Computed values

[PBEsol+DMFT] In2Ti6O(10-10) surface (P-3m1), film thickness 10.2 Å: max. long-lived d moment (PM state) = 0.507 μB, largest unscreened (instantaneous) d-shell local moment = 1.720 μB, quasi-particle mass in units of the bare band mass = 1.454
[LDA] CuPt4(110) surface (I4/m), film thickness 8.6 Å: vacuum work function = 5.69 eV
[PBEsol] Heusler GaCo2Nb(110) surface, film thickness 4.2 Å: magnetization M = 0.00 Bohr magnetons per atom
[MACE-MPA-0+D3(BJ) (machine-learned potential)] actinium sesquioxide (P-3m1), O_i× defect, 30-atom host supercell, Ac-rich regime: defect formation enthalpy ΔHf = 6.00 eV
[PBEsol] ScLuLa4O9 (Cm), F_O defect (site 7 of 9), 1-in-18 replacement: unit-cell edge length a = 18.98 angstrom, lattice parameter b = 3.933 angstrom, cell length c = 6.432 angstrom, mean dopant–neighbour distance over the 3 closest atoms = 2.239 angstrom, change in average atomic volume = 1.536 %
[r2SCAN] In2CdGeN4 (I-42m), V_Cd× defect, relative to the pure elements, supercell of 32 atoms: defect formation enthalpy ΔHf = 3.53 eV
[HSE06] Co3Sc2Si(10-10) surface (P63/mmc), film thickness 12.9 Å (remark: doubtful: it includes the strain energy of another functional's geometry): surface energy per unit area = 2.18 J/m²
[PBEsol] Ag4Au(110) surface (I4/mmm), film thickness 8.1 Å: surface energy per unit area = 1.16 J/m²
[PBEsol] zeta-Sn3Cu10 (P63/m), Bi_Sn defect, 1-in-6 replacement: mean density of states in a window of roughly ±0.4 eV centred on EF = 0.254 states/eV per atom
[PBEsol] ZnMgRb2F6 (P4/mmm), Ga_Zn defect, 1-in-4 replacement: total spin moment per cell = 1 μB, largest atomic spin magnetic moment = 0.388 μB
[PBEsol] ScZrIn (I4mm): θD from elastic constants = 298.9 K
[DD-r2SCANH] digallium pentatelluride (I4/m): computed VBM–CBM gap = 1.59 eV [experimental value: Ga2Te5 (I4/m): smallest direct gap = 1.36 eV (film, optical absorption corrected for scattering)]
[r2SCAN] InTl2RbBr4 (P2/m), Pb_Tl defect (site 1 of 2), 1-in-8 replacement: computed largest gap near EF = 2.112 eV, computed occupied-unoccupied gap = 0.000 eV
[PBEsol] Ru3Co5Zr6Mg2 (Pm): volume per atom = 15.5 A^3/atom
[r2SCAN] Sc5Ge3 (Fmmm), H_i× defect, 32-atom host supercell, Ge-rich regime: defect formation enthalpy ΔHf = -1.13 eV
[PBEsol] FeCo2Pt5Ni2 (P2/m), (110) surface, 9.2 Å film: vacuum work function = 5.12 eV